{"formula": "ordered Cd0.5Mg0.375Zn0.125Te", "sg": "I-4m2, #119", "case": "at p = 1.5 GPa", "xc": "PBE", "volume per atom [A^3/atom]": 34.0}
{"formula": "BiAuTeSe", "sg": "R3m, #160", "xc": "PW91", "calculated bandgap [eV]": 0.00}
{"formula": "ordered In0.5Ga0.5Te", "sg": "I222, #23", "case": "biaxially strained by +1.6% in the (001) plane, cell otherwise fixed", "xc": "PBE", "avg. NN distance r_NN [angstrom]": 2.931, "shortest Te–neighbor distance in the first coordination shell [angstrom]": 2.700, "maximum first-shell Te–neighbour separation r_max [angstrom]": 2.861}
{"formula": "ordered In0.25Ga0.75As0.5Sb0.5", "sg": "Pm, #6", "case": "-2% biaxial strain parallel to (001)", "xc": "PBE", "remark": "doubtful", "DOS near E_F (about ±0.2 eV) [states/eV per atom]": 0.078}
{"formula": "ordered CdS0.5Se0.375Te0.125", "sg": "Pm, #6", "case": "ε_[001] = -1%, uniaxial", "xc": "MACE-MPA-0+D3(BJ) (machine-learned potential)", "volume per atom [A^3/atom]": 27.6}
{"formula": "lead bismuth tantalum oxide (Pb2BiTaO6)", "sg": "Pmm2, #25", "xc": "LAK", "remark": "doubtful", "hole effective mass m_h* harmonically averaged over directions [m₀]": 1.488}
{"formula": "Ga4As2N3Sb3", "sg": "Cm, #8", "xc": "r2SCAN", "calculated bandgap [eV]": 0.00}
{"formula": "intermetallic Ni3Sn2Bi2", "sg": "Cm, #8", "xc": "SevenNet-0 (machine-learned potential)", "incompressibility [GPa]": 84}
{"formula": "niobium molybdenum nitride (NbMoN)", "sg": "P3m1, #156", "xc": "PW91", "DOS near E_F (about ±0.2 eV) [states/eV per atom]": 0.606, "average Fermi velocity [10⁵ m/s]": 5.433}
{"formula": "buetschliite (CaK2C2O6)", "case": "-3% biaxial strain parallel to (10-10)", "measured": "unstrained CaK2C2O6 (R-3m): refractive index = 1.605 (at 589 nm, in the basal plane)", "xc": "PBEsol", "lowest ω_opt(Γ) (< 0 if imaginary) [1/cm]": 58.71, "one-third of the trace of the high-frequency dielectric tensor": 2.667, "n_∞ (orientational average)": 1.633}
{"formula": "Mn2Fe2PdNi3", "sg": "Pmmm", "case": "-0.75% uniaxial strain along [010]", "xc": "PBE", "volume per atom [A^3/atom]": 12.5}
{"formula": "copper cobalt indium oxide (CuCo2InO4)", "sg": "C2/m, #12", "case": "+2% biaxial strain parallel to (001)", "xc": "PBEsol", "DOS near E_F (about ±0.2 eV) [states/eV per atom]": 0.489, "E_strain [meV per atom]": 6.722, "average in-plane stress (tensile positive) [GPa]": 5.012}